First-principles data

formula, symmetry, system, theory, remark, result, lab value
Y2VAsO8, I-4, -, GGA-PBEsol, -, median of the optical transition energies 7.623 eV, -
ZnO, P3m1, under biaxial strain of +1.2% in the (0001) plane, r²SCAN, -, volume per atom 12 A^3/atom, "unstrained ZnO (P63mc): volume 11.90 Å³/atom (298 K, diffraction)"
Ti3SnN, Cmcm, -, HISS, -, density of states within about 0.2 eV of the Fermi energy 0.379 states/eV per atom, -
C11H12FAtN4O3, P1, -, r2SCAN+D3(BJ), doubtful: the cell isn't fully relaxed, electron band mass 1.86 m0, -
CrOsCo4Al2, R-3m, -, AM05, doubtful: it includes the strain energy of another functional's geometry, formation energy from the elements -0.1 eV atom⁻¹, -
HgScAu, P-62m, -, MACE-MPA-0 (machine-learned potential), -, bulk elastic modulus 77 GPa, -
Cd5Se4Te, R3m, -, AM05, doubtful: the gap is so narrow that the bands may be crossed or inverted, calculated band-gap energy 0.1 eV, "CdSe0.8Te0.2 (alloy, P63mc): band gap 1.56 eV (film, optical absorption)"
FeB4, Pnnm, +3% uniaxial strain along [010], r²SCAN, -, cell parameter a 4.481 Å; b 5.411 Å; length of lattice vector c 2.978 Å; crystal density 4.557 g/cm^3; mean nearest-neighbour distance 1.781 Å; shortest Fe–neighbor distance in the first coordination shell 2.007 Å, "FeB4 (orthorhombic Pnnm): a = 4.579, b = 5.298, c = 2.999 Å (single crystal X-ray diffraction, on the paper's own axes)"
Zr3Ru2Pt, P4/mmm, +3% biaxial strain in the (001) plane, r²SCAN, -, density of states within about 0.2 eV of the Fermi energy 0.844 states/eV per atom, -
CaPd5AlGa, Cmcm, -, r²SCAN, -, density of states within about 0.4 eV of the Fermi energy 0.322 states/eV per atom; energy relative to the I4mm ordering -0.733 meV per atom, -
TiFe2Al, P4/mmm, "(100) biaxial strain, ε_∥ = -2.25%, ε_⊥ = 0", GGA-PBEsol, -, lowest optical phonon frequency at Γ (imaginary shown as negative) 211.7 cm⁻¹, -
Ag5Si, Amm2, -, GGA-PBEsol, -, calculated band-gap energy 0.0 eV, -
BaNiPb2, Cmcm, -0.5% [100] uniaxial strain, PET-MAD-S 1.6 (machine-learned potential), -, volume per atom 28 A^3/atom, -
ordered Ba0.5Sr0.5RuO3, P3m1, -, vdW-DF2, -, density of states within about 0.2 eV of the Fermi energy 0.718 states/eV per atom, -
BaLi2O2, I4_1/amd, -, rigid-ion Morse (force field), -, volume per atom 16 A^3/atom, -
ordered Zr0.5Ti0.5Te2, P2/m, under biaxial strain of -1.2% in the (100) plane, mBEEF, "doubtful: the average over energy may be far from the value at the Fermi level itself, and can even change the other way", density of states within about 0.2 eV of the Fermi energy 0.302 states/eV per atom, -
Ta7Ni, Im-3m, +2.25% biaxial strain in the (110) plane, HSE, -, density of states within about 0.2 eV of the Fermi energy 0.856 states/eV per atom; strain energy 9.761 meV per atom; mean in-plane normal stress in the tension-positive convention 3.890 GPa, -
NaBiS2, I4_1/amd, -, r²SCAN, -, volume per atom 23 A^3/atom, -
ordered Ga0.625Al0.375Se0.875S0.125, P3m1, P = 1.5 GPa, mTASK, -, calculated band-gap energy 1.8 eV, -
L12 TiPd3, Pm-3m, -3.6% [111] uniaxial strain, rMS-RPBEl, -, density of states within about 0.2 eV of the Fermi energy 0.401 states/eV per atom; average Fermi velocity 2.534 10⁵ m/s; strain energy 19.61 meV per atom; axial stress under uniaxial loading (tensile positive) -11.99 GPa, -
Co4PtPd2Ni3, P4mm, P = 15 GPa, EAM (force field), -, volume per atom 11 A^3/atom, -
ordered Hf0.5Ti0.5SSe, Cm, -, HSE12s, -, calculated E_g^dir 0.814 eV, -
ZrS5, Cmcm, -, rev-vdW-DF2, -, formation energy from the elements -0.9 eV atom⁻¹, -
VPt3Zn2, P4/mmm, +0.8% biaxial strain in the (001) plane, r²SCAN, -, volume per atom 14 A^3/atom, -
ordered Hg0.5Mg0.5Se, Cmc2_1, at the lattice parameters of CdMgSe2, TM, -, calculated E_g^dir 0.709 eV, -
Cd2Zn5S4Se3, R3m, -, r²SCAN, -, volume per atom 22 A^3/atom, -
Li2HAsS4, P1, on the lattice of Li2HPS4, DFT-LDA, -, electron band mass 0.93 m0, -
TaSn2, P6_422, -, r²SCAN, -, bulk elastic modulus 128 GPa, -
ordered Al0.125In0.375Ga0.5As0.75Sb0.25, Pm, -, HSE, -, calculated band-gap energy 0.3 eV, -
Bi2Te3, C2/m, -, rev-vdW-DF2, doubtful: it relaxed to a cell whose proportions differ from the given one's by over 8%, elastic tensor component C13 16.18 GPa; elastic tensor component C33 36.35 GPa; elastic tensor component C44 8.33 GPa; isotropic Poisson ratio (VRH) 0.303, -
Ni5InP, P4/mmm, -, OFR2, -, density of states within about 0.2 eV of the Fermi energy 0.231 states/eV per atom, -
Nb3Al4, I4/mmm, -, GGA-PBEsol, -, volume per atom 17 A^3/atom, -